We ran DFT-r2SCAN on Ni2RhIr2 in Cmcm and found that its hyperbolic window width ΔE is 0.00 eV, its C*ab is 2, its CIELAB lightness is 87, its a* is 1, its CIE b* is 1 and its smallest principal plasma frequency ħω_p is 3.40 eV.

When CuPd2Sr3 (10-10) in P-3m1, trigonal is calculated with DFT-r2SCAN, the E_surf is 0.58 J/m2.

We ran r²SCAN+rVV10 on Nb2Ti in P-3m1, trigonal and found that its B0 is 156 GPa.

When Sn2NaKSb2 in P3m1, trigonal is calculated with DFT-HSE06, the computed smallest valence-to-conduction band separation at the same k-point is 0.72 eV.

We ran ensemble Monte Carlo (on r²SCAN's valleys corrected by HSE06) on Ga4LiAs3Te2 in I-4m2, tetragonal (bands: hse06, direction: fastest, kelvin: 300, field: 100, length: 50) and found that its peak electron drift velocity is 1.10 10⁷ cm/s, its field strength at which the electron drift velocity rises to 90% of its maximum is 6.1 kV/cm, its relative decrease in electron velocity between the peak-velocity field and twice that field is 16 %, its drift velocity of electrons in an electric field of 100 kV/cm is 0.76 10⁷ cm/s, its average carrier energy for electrons under a 100 kV/cm applied field is 0.581 eV and its transient electron drift velocity averaged over the initial 50 nm at 100 kV/cm is 3.06 10⁷ cm/s.

We ran DFT-HSE06 on OsFePb2O6 in I4mm, tetragonal and found that its largest atomic magnetic moment is 3.82 Bohr magnetons, its magnetisation μ0M is 0.18 T and its FM stabilisation energy against the most favourable competing order is -135 meV per magnetic atom.

We ran r²SCAN+U on the (210) surface of NiGeO3 in Pbca and found that its E_surf is 1.01 J/m2.

We ran DFT-r2SCAN on Cs2MnWN4 in Cm and found that its computed band gap is 0.00 eV.

We ran DFT-r2SCAN on BiTl in Pm-3m, cubic and found that its cell volume per atom is 30.8 Å³/atom.

We ran r²SCAN, quasi-harmonic to first order on CaGeO3 in I41/a and found that its r2SCAN-calculated average linear thermal expansivity at T = 300 K is 8.0 ppm/K, its average linear thermal expansion coefficient from 300 to 1000 K calculated with r2SCAN is 9.5 ppm/K, its thermodynamic Gruneisen parameter γth at T = 300 K from the r2SCAN meta-GGA is 1.18 and its isochoric temperature derivative of pressure at 300 K from r2SCAN is 3.00 MPa/K. In experiments on CaGeO3 (Pnma), the linear thermal expansion coefficient is 10.3 10⁻⁶/K (polycrystal, 300 to 525 K, energy-dispersive XRD).

We ran DFT-r2SCAN on hR24-WB3 (10-14) and found that its E_surf is 3.40 J/m2.

When KBa3Hf2Nb2O12 in P4/mmm is calculated with r²SCAN+rVV10 (remark: the magnetic order is undecided), the magnetization M is 0.03 Bohr magnetons per atom.

When Ba2BiH2 in I4/mmm is calculated with r²SCAN+rVV10, the magnetization M is 0.00 Bohr magnetons per atom.

When TiCeN2 in C2/m, monoclinic is calculated with r²SCAN+DMFT at 600 K with no U on the anions and no 4f levels on trivalent Ce, the optical absorption coefficient α at λ = 5000 nm (DMFT) is 24.7 per μm, the DMFT luminous transmittance of a 10 nm thick metallic film is 46 %, the Eg from paramagnetic DMFT optics is 0.0 eV, the ratio of DMFT to DFT optical spectral weight up to 0.5 eV is 95 %, the DMFT reflectance at 5000 nm is 86 % and the DMFT solar absorptance of a flat surface is 62 %.

When AgSbO3 in Fd-3m, cubic is calculated with DFT-r2SCAN, the heat of formation is -1.15 eV per atom.

We ran DFT-r2SCAN on AlZnPSe (01-18) in R3m, rhombohedral and found that its E_surf is 0.73 J/m2.

We ran DFT-r2SCAN on SrBaF4 in P4/mmm, tetragonal and found that its computed band gap is 7.14 eV.

We ran DFT-r2SCAN on monoclinic ZnAs2 (100) and found that its IP is 4.56 eV.

We ran r²SCAN+rVV10 on TaTi3 in Fm-3m, cubic and found that its current spin polarisation (positive for majority spin) is 30 %, its square root of the Fermi-surface average of v_F² is 3.49 10⁵ m/s, its lowest Drude plasma frequency in any crystal direction is 4.92 eV, its resistivity–mean free path product is 7.5 10⁻¹⁶ Ω m², its ρ0λ along the optimal transport axis is 7.5 10⁻¹⁶ Ω m² and its ρ0λ along the worst transport axis is 7.5 10⁻¹⁶ Ω m².

When Ag8SF6 in R-3, rhombohedral is calculated with HSE06 with spin-orbit coupling where it matters, over all directions, the electron effective mass is 0.41 m₀.

When Al4AuPt in P4/mmm, tetragonal is calculated with DFT-r2SCAN, the smallest principal plasma frequency ħω_p is 7.61 eV, the plasma frequency anisotropy ωp,mid/ωp,max along the principal axes is 1, the integrated solar absorptance A_sol of an optically flat surface is 20 %, the T_vis (daylight, 10 nm thick film) is 64 %, the localised surface plasmon Q factor (−ε1/ε2) for 633 nm light is 4.01 and the power reflection coefficient at 633 nm is 88 %.

When Tl12GeO4(TeO3)4 in I-43m is calculated with DFT-HSE06, the magnetization M is 0.00 Bohr magnetons per atom.

We ran r²SCAN+rVV10 on AlHS (01-15) in R3m, rhombohedral (remark: may be polar) and found that its E_surf is 0.63 J/m2.

We ran DFT-r2SCAN on Cu3Li3As2S8 in P-4, tetragonal and found that its crystal density is 3.37 g/cc, its signed distance to the hull of all other phases (positive above) is 23 meV atom⁻¹ and its cohesive energy (E_coh) is 3.47 eV per atom.